At the DFT-HSE06 level, Mg₂Rh₃In [Cmmm] (ε_[100] = -1.5%, uniaxial) (remark: without LO-TO splitting) shows a highest zone-center phonon frequency of 313 cm⁻¹. At the DFT-PBEsol level, Cd2Pb2SSe3 [P3m1] (remark: without LO-TO splitting) shows a highest zone-center phonon frequency of 217 cm⁻¹. At the MACE-MPA-0 (machine-learned potential) level, CdZnGe₂Bi₄ [I4̄] ((001) biaxial strain, ε = -4.5%) (remark: without LO-TO splitting) shows a highest zone-center phonon frequency of 171 cm⁻¹. At the DFT-r2SCAN level, ZnS [P6₃mc] (external pressure of 2.5 GPa) (remark: without LO-TO splitting) shows a highest zone-center phonon frequency of 354 cm⁻¹. Measurements on ZnS (F-43m) at ambient pressure find a highest zone-centre phonon of 277 cm⁻¹ (Raman scattering at room temperature). According to DFT-r2SCAN, Au₂Ga₂S₃Se [C2] (remark: without LO-TO splitting) has a highest zone-center phonon frequency of 347 cm⁻¹. At the CHGNet 0.3.0 (machine-learned potential) level, Ti₆SeO₅ [P6̄2m] ((101̄0) biaxial strain, ε = -2%) (remark: without LO-TO splitting) shows a highest zone-center phonon frequency of 417 cm⁻¹. According to MACE-MPA-0 (machine-learned potential), Mg₂WAu₃ [P4/mmm] (remark: without LO-TO splitting) has a highest zone-center phonon frequency of 255 cm⁻¹. At the DFT-PBEsol level, HfZr2CN2 [Imm2] (remark: without LO-TO splitting) shows a highest zone-center phonon frequency of 596 cm⁻¹. At the PET-OMat-S (machine-learned potential) level, TiNb₂Al₉ [Fmmm] (external pressure of 5 GPa) (remark: without LO-TO splitting) shows a highest zone-center phonon frequency of 399 cm⁻¹. At the DFT-PBEsol level, rutile SnO₂ (ε_[110] = -1.5%, uniaxial) (remark: without LO-TO splitting) shows a highest zone-center phonon frequency of 750 cm⁻¹. Experiment gives unstrained SnO2 (rutile, P42/mnm) a highest zone-centre phonon of 776 cm⁻¹ (single crystal, B2g, Raman). According to DFT-r2SCAN, Ca5SSe4 [Immm] (remark: without LO-TO splitting) has a highest zone-center phonon frequency of 269 cm⁻¹. According to PET-OMAD-S (machine-learned potential), TiCu2Al [Fm-3m] (remark: without LO-TO splitting) has a highest zone-center phonon frequency of 282 cm⁻¹. At the rev-vdW-DF2 level, FeSi2 [P4/mmm] (remark: without LO-TO splitting) shows a highest zone-center phonon frequency of 542 cm⁻¹. According to MACE-MPA-0 (machine-learned potential), TaAuCu [P6̄m2] (remark: without LO-TO splitting) has a highest zone-center phonon frequency of 229 cm⁻¹. According to MACE-MPA-0+D3(BJ) (machine-learned potential), CuC₄N₂H₄Cl₂ [C2/m] (external pressure of 3 GPa) (remark: without LO-TO splitting) has a highest zone-center phonon frequency of 3177 cm⁻¹. At the DFT-PBEsol level, HfTa₃P₂ [I4mm] (remark: without LO-TO splitting) shows a highest zone-center phonon frequency of 384 cm⁻¹.